First-principles data

With DFT-r2SCAN, we obtain for hexagonal BaCsSb [P6_3/mmc] an average volume per atom of 42.5 Å^3/atom. Calculations on cubic PbPd4Mg3 [Im-3m] with DFT-r2SCAN yield an average volume per atom of 16.8 Å^3/atom. Calculations on K2Ni3Te4 [Fmmm] with r²SCAN+rVV10 yield an average volume per atom of 26.9 Å^3/atom. Calculations on BaC [C2/m] with r²SCAN+rVV10 yield an average volume per atom of 33.9 Å^3/atom. Calculations on tetragonal V2BaTl4O8 [P4_2/mnm] with DFT-r2SCAN yield an average volume per atom of 19.7 Å^3/atom. Calculations on monoclinic Al8W3 [C2/m] with DFT-r2SCAN yield an average volume per atom of 14.9 Å^3/atom. Calculations on cubic PtPbTe [P2_13] with r²SCAN+rVV10 yield an average volume per atom of 24.3 Å^3/atom. Experiment gives AuCd3 (P63cm) a volume of 20.38 Å³/atom (diffraction). With DFT-r2SCAN, we obtain for AuCd3 [P63cm] an average volume per atom of 20.8 Å^3/atom. In the lab, SnGeS3 (P21/c) shows a volume of 24.47 Å³/atom (diffraction). Calculations on orthorhombic SnGeS3 [Ima2] with r²SCAN+rVV10 yield an average volume per atom of 23.7 Å^3/atom. With DFT-r2SCAN, we obtain for rhombohedral Sn2AgLiTe3 [R3m] an average volume per atom of 28.9 Å^3/atom. With DFT-PBE, we obtain for Zn2AlPS2 [R3m] an average volume per atom of 20.4 Å^3/atom. With rev-vdW-DF2, we obtain for triclinic LuNO2Cl2 [P-1] an average volume per atom of 20.1 Å^3/atom. Calculations on LiMgAgZn [F-43m] with DFT-r2SCAN yield an average volume per atom of 16.2 Å^3/atom. Calculations on trigonal TiHfNCl2 [P3m1] with r²SCAN+rVV10 yield an average volume per atom of 16.2 Å^3/atom. With r²SCAN+rVV10, we obtain for monoclinic Mg3Tl2Te4 [Pm] an average volume per atom of 34.2 Å^3/atom. With DFT-PBEsol, we obtain for monoclinic Hg2Sr2SeS3 [Pm] an average volume per atom of 29.2 Å^3/atom. Calculations on hexagonal In5Sb [P6/mmm] with r²SCAN+rVV10 yield an average volume per atom of 26.6 Å^3/atom. In the lab, PbWO4 (I41/a) shows a volume of 14.91 Å³/atom (1 K, diffraction). Calculations on scheelite-type PWO with DFT-HSE06 yield an average volume per atom of 15.3 Å^3/atom. Measurements on TcO3F (P21/c) find a volume of 13.40 Å³/atom (158 K, diffraction). With r²SCAN+rVV10, we obtain for TcO3F [P21/c] an average volume per atom of 12.8 Å^3/atom. When PbI2 (R-3m) is measured, the volume is 41.84 Å³/atom (diffraction). With rev-vdW-DF2, we obtain for PbI2 [P4/nmm] an average volume per atom of 38.4 Å^3/atom. When NbAs (I41md) is measured, the volume is 17.39 Å³/atom (diffraction). Calculations on cubic NbAs (niobium arsenide) [Fm-3m] (spin polarization neglected) with DFT-r2SCAN yield an average volume per atom of 18.2 Å^3/atom. With DFT-r2SCAN, we obtain for tetragonal Ta10HfO25 [P-4m2] an average volume per atom of 13.6 Å^3/atom. Experiment gives AgCuS (Cmcm) a volume of 18.00 Å³/atom (diffraction). Calculations on orthorhombic AgCuS (silver copper sulfide) [Cmcm] with DFT-r2SCAN yield an average volume per atom of 18.3 Å^3/atom. In experiments on CoLaGe (P4/nmm), the volume is 20.60 Å³/atom (diffraction). With DFT-PBEsol, we obtain for tetragonal CoLaGe [P4/nmm] an average volume per atom of 19.8 Å^3/atom. Calculations on trigonal ordered MoTe0.5S1.5 [P3m1] with r²SCAN+D4 yield an average volume per atom of 19.8 Å^3/atom. Calculations on tetragonal BeSr2N2 [I4/mmm] with r²SCAN+rVV10 yield an average volume per atom of 17.1 Å^3/atom. Calculations on cubic CoAcO3 [Pm-3m] with DFT-r2SCAN yield an average volume per atom of 11.8 Å^3/atom. With DFT-r2SCAN, we obtain for NaLiBr2 [Pmn21] an average volume per atom of 28.1 Å^3/atom. With DFT-r2SCAN, we obtain for orthorhombic AlInSiS4 [Fdd2] an average volume per atom of 25.1 Å^3/atom. Calculations on monoclinic Sc2Ba3As2O5 [C2/m] with DFT-r2SCAN yield an average volume per atom of 19.5 Å^3/atom. With DFT-r2SCAN, we obtain for orthorhombic Mg2NaKF6 [Amm2] an average volume per atom of 12.2 Å^3/atom. Experimentally, LuAsO4 (I41/amd) has a volume of 12.53 Å³/atom (diffraction). Calculations on scheelite-type lutetium arsenate with r²SCAN+rVV10 yield an average volume per atom of 11.1 Å^3/atom.